DFT results

| formula | space group | system | method | remark | result | measured |
|---|---|---|---|---|---|---|
| Hf2SSe3 | P3m1 | -1.5% biaxial strain parallel to (0001), zero out-of-plane strain | MACE-MPA-0+D3(BJ) (machine-learned potential) | without LO-TO splitting | top optical phonon 315 cm⁻¹ | - |
| scandium aluminum nitride (ScAlN2) | P4/mmm | uniaxially strained by -1% along [100] | RPBE | - | lowest optical phonon at the zone centre (negative if imaginary) 73.92 cm⁻¹ | - |
| AgInTe2 | P4/mmm | - | PET-MAD-S 1.6 (machine-learned potential) | - | elastic Debye temperature 202.8 K | AgInTe2 (I-42d): Debye temperature = 156 K (calorimetric, low-temperature heat capacity) |
| cesium thallium titanium fluoride (CsTlTiF6) | P3m1 | - | PBE0 | - | calculated smallest direct gap 6.165 eV | - |
| tantalum niobium carbide (TaNbC2) | Ama2 | - | MACE-MPA-0 (machine-learned potential) | - | bulk modulus 315 GPa | - |
| PdSeS | P2_1/c | +0.5% (001) biaxial strain | rev-vdW-DF2 | - | energy relative to the unstrained cell 0.289 meV/atom; mean in-plane stress, positive in tension 0.563 GPa | - |
| magnesium zinc oxide (Mg5ZnO6) | P2/m | [001]–[100] shear strain: +1.5% | PET-OMat-S (machine-learned potential) | - | energy relative to the unstrained cell 0.644 meV/atom; shear stress 1.399 GPa | - |
| hafnium zirconium oxide (HfZr3O8) | I-42m | under uniaxial strain of +1.5% in the [110] direction, other dimensions fixed | PET-OMat-S (machine-learned potential) | - | energy relative to the unstrained cell 2.638 meV/atom; uniaxial stress, positive in tension 4.909 GPa | - |
| rubidium tungsten chloride (Rb2WCl6) | Fm-3m | - | DFT-PBE | - | density of states within about 0.2 eV of the Fermi level 1.345 states/eV per atom; shear modulus (Hill average) 5.12 GPa; Young's modulus (Hill average) 13.19 GPa; elastic constant C11 15.57 GPa; elastic constant C12 7.85 GPa; elastic constant C44 6.18 GPa | - |
| magnesium cadmium zinc oxide (MgCd3Zn4O8) | Pm | under uniaxial strain of +2.25% in the [001] direction, other dimensions fixed | DFT-PBE | - | hole mass (harmonic mean over directions) 0.319 m_e | - |
| nickel cobalt oxide (NiCoO2) | R-3m | with the lattice vectors of PtCoO2 | LAK | - | net moment 1.3 μB per atom | - |
| ytterbium tin tungsten oxide (YbSnWO6) | P4mm | P = 6 GPa | DFT-PBEsol | - | lattice constant a 3.827 Å; lattice constant c 7.917 Å; density 8.187 g/cm³; mean distance to the nearest neighbour 1.963 Å; shortest distance from W to its first shell of neighbours 1.843 Å; longest distance from W to its first shell of neighbours 1.916 Å | - |
| lanthanum yttrium oxide (La4Y2O9) | C2/m | -2.25% (100) biaxial strain | RPBE | doubtful | mean electron mass 1.41 electron masses | - |
| W2S3Se | Cm | P = 2 GPa | PBE+D3(BJ) | doubtful | mean electron mass 0.48 electron masses | - |
| niobium arsenide (NbAs) | I4_1md | - | AM05 | - | bulk modulus 177 GPa | bulk modulus = 179.6 GPa (tetragonal, powder, 300 K, high-pressure XRD) |
| K5AgTe3 | P-62m | - | DFT-PBEsol | - | volume 42 Å³ per atom | - |
| In2BiSbSe3Te3 | - | nanosheet | HSE06@PBE | - | calculated smallest direct gap 1.130 eV | - |
| InAu2As2P | P3m1 | - | TPSS | - | density of states within about 0.4 eV of the Fermi level 0.601 states/eV per atom | - |
| VO2 | - | sheet, on the lattice of WO2 | PBE+U | - | density of states within about 0.2 eV of the Fermi level 0.100 states/eV per atom; spin polarisation near the Fermi level 99.99 %; largest spin moment on one atom 1.102 μB | - |
| Sc2Pd3Al3 intermetallic | P-4m2 | - | DFT-PBEsol | - | lowest optical phonon at the zone centre (negative if imaginary) 56.52 cm⁻¹ | - |
| molybdenum cobalt silicide (MoCoSi) | P-62m | uniaxially strained by +0.75% along [11-20] | DFT-r2SCAN | - | calculated band gap 0.0 eV | - |
| BaSrRu2O6 | P4/mmm | - | MACE-MPA-0 (machine-learned potential) | - | shear modulus (Hill average) 58.91 GPa; Young's modulus (Hill average) 157.9 GPa; elastic constant C11 225.9 GPa; elastic constant C12 135.0 GPa; elastic constant C13 131.9 GPa; elastic constant C33 232.3 GPa | - |
| strontium calcium oxide (SrCaO2) | P-6m2 | under uniaxial strain of +2% in the [1-100] direction, other dimensions fixed | DFT-PBE | - | hole mass (harmonic mean over directions) 0.816 m_e | - |
| cobalt zinc oxide (CoZn2O3) | Cmc2_1 | AFM, alternating (001) planes | DFT-PBE | - | density 5.384 g/cm³; mean distance to the nearest neighbour 1.980 Å | - |